GGA-PBE gives Nb4AlC3 MAX phase (under 2 GPa) a volume of 13.0 Å³ per atom.

PET-OMat-S (machine-learned potential) predicts that fluorite cadmium(II) fluoride in Fm-3m, No. 225 (-1% (111) biaxial strain) has a volume of 13.7 Å³ per atom. In the lab, unstrained CdF2 (Fm-3m) shows a volume of 13.03 Å³/atom (diffraction).

DFT-LDA gives trigonal PbGe2Se3 in P-3m1, No. 164 (+0.8% (0001) biaxial strain) a volume of 23.1 Å³ per atom.

GGA-PBEsol predicts that rhombohedral Li2TaNbO6 in R-3, No. 148 (uniaxial strain ε = +0.5% along [11-20]) has a volume of 10.6 Å³ per atom.

DFT-LDA predicts that ZnSiN2 in R3m has a volume of 10.2 Å³ per atom.

PET-MAD-S 1.6+D3(BJ) (machine-learned potential) predicts that triclinic La4LuSc3O12 in P-1, No. 2 has a volume of 13.4 Å³ per atom.

PET-OMat-S (machine-learned potential) gives hexagonal Mg3Ir in P63/mmc, No. 194 (+1.5% (0001) biaxial strain) a volume of 19.2 Å³ per atom. As measured, unstrained Mg3Ir (P63/mmc) has a volume of 18.43 Å³/atom (diffraction).

PBE+D3(BJ) predicts that trigonal ZrSe2 (zirconium diselenide) in P-3m1, No. 164 (uniaxial strain ε = -2% along [1-100]) has a volume of 23.9 Å³ per atom.